| compound | space group | case | lab value | method | result |
|---|---|---|---|---|---|
| Al4HfZrC5 | R3m | under biaxial strain of +2.4% in the (0001) plane | - | RPBE | density of states within about 0.4 eV of the Fermi level 0.154 states/eV per atom |
| TlI | Fm-3m | (001) biaxial strain, ε_∥ = +1%, ε_⊥ = 0 | unstrained TlI (Cmcm): band gap = 2.8 eV | DFT (LDA) | calculated band gap 2.05 eV |
| fcc Ti | - | - | Ti (phase not stated): bulk modulus = 109 GPa (120 K) | revTPSS | bulk modulus 117 GPa |
| Co3PtSi8 | Pmmm | - | - | DFT (LDA) | energy of formation -0.57 eV per atom |
| CsCl-type IrAl | - | - | - | PET-OMat-S (machine-learned potential) | volume 13.7 Å³ per atom |
| Sn3SiO8 | R-3 | uniaxially strained by +3% along [11-20] | - | PBE0 | calculated band gap 3.48 eV |
| Ca2TeSe | P4mm | P4mm order with 33% unlike pairs | - | PBE+D3(BJ) | calculated band gap 1.54 eV |
| wurtzite GaN | P6_3mc | under biaxial strain of +1.5% in the (0001) plane | unstrained GaN (hexagonal, P63mc): band gap = 3.4 eV | DFT-r2SCAN | calculated band gap 2.10 eV |
| MgZnHgTe3 | C2221 | - | - | DFT-PBEsol | density 5.859 g/cm³; mean distance to the nearest neighbour 2.716 Å; lattice constant a 6.286 Å; lattice constant b 19.25 Å; lattice constant c 6.305 Å |
| Li2CaSiO4 | I-42m | at 2.5 GPa | Li2CaSiO4 (I-42m) at ambient pressure: volume = 10.33 Å³/atom (diffraction) | rigid-ion Morse (force field) | volume 10.2 Å³ per atom |
| YTaO4 | P-4m2 | - | YTaO4 (phase not stated): optical gap = 5.1 eV (undoped, absorption and luminescence spectra) | HSEsol | calculated band gap 3.84 eV |
| RuCoNi2Ge4 | Pm | under biaxial strain of +3% in the (001) plane | - | DFT-r2SCAN | density of states within about 0.4 eV of the Fermi level 0.414 states/eV per atom; energy relative to the unstrained cell 20.46 meV/atom; mean in-plane stress, positive in tension 7.699 GPa |
| NbPtS4 | C2/m | under an applied pressure of 1 GPa | - | PBE+D3(BJ) | lattice constant a 12.23 Å; lattice constant b 3.468 Å; lattice constant c 5.933 Å; density 6.268 g/cm³; mean distance to the nearest neighbour 2.422 Å; shortest distance from Nb to its first shell of neighbours 2.448 Å |
| TaW3Si8 | C2/m | - | - | PET-MAD-S 1.6 (machine-learned potential) | energy of formation -0.33 eV per atom |
| NaNdS2 | R-3m | (0001) biaxial strain, ε_∥ = +1%, ε_⊥ = 0 | - | PET-OMat-S+D3(BJ) (machine-learned potential) | lowest optical phonon at the zone centre (negative if imaginary) 116.6 cm⁻¹ |
| YF3 | Fm-3m | - | YF3 (Pnma): volume = 11.95 Å³/atom (diffraction) | DFT-r2SCAN | volume 10.5 Å³ per atom |
| CaAl2Si2-type BaCd2As2 | - | - | - | vdW-DF | shear modulus (Hill average) 23.54 GPa; Young's modulus (Hill average) 59.11 GPa; elastic constant C11 74.89 GPa; elastic constant C12 23.79 GPa; elastic constant C13 23.81 GPa; elastic constant C33 70.25 GPa |
| TiCo4Al | F-43m | - | - | DFT-r2SCAN | density of states within about 0.2 eV of the Fermi level 1.066 states/eV per atom |
| Fe6GaBi | P-6m2 | magnetic moments reversed on every other (0001) plane | - | DFT-r2SCAN | calculated band gap 0.00 eV |
| Ni4AuCuSn2 | R-3m | -3.6% biaxial strain in the (10-10) plane, other dimensions held | - | PET-OMat-S (machine-learned potential) | energy relative to the unstrained cell 42.84 meV/atom; mean in-plane stress, positive in tension -15.05 GPa |
| SiSn | Cm | uniaxially strained by -0.75% along [010] | - | GFN1-xTB (tight binding) | energy relative to the unstrained cell 0.393 meV/atom; uniaxial stress, positive in tension -0.514 GPa |
| Pb2ZrTiO6 | P4mm | under biaxial strain of -3% in the (001) plane | - | DFT-HSE06 | calculated band gap 2.97 eV |
| CsCu2Br3 | Cmcm | on the lattice of CsCu2I3 | - | DFT-PBEsol | mean electron mass 0.34 electron masses |
| 1T-HfS2 | P-3m1 | uniaxially strained by -1% along [11-20] | unstrained HfS2 (1T layered, P-3m1): a = 3.63, c = 5.86 Å; unstrained HfS2 (P-3m1): density = 6.03 g/cm³ | PBE+D3(BJ) | lattice constant a 3.594 Å; lattice constant c 5.764 Å; density 6.284 g/cm³; mean distance to the nearest neighbour 2.530 Å; shortest distance from S to its first shell of neighbours 2.530 Å; longest distance from S to its first shell of neighbours 2.538 Å |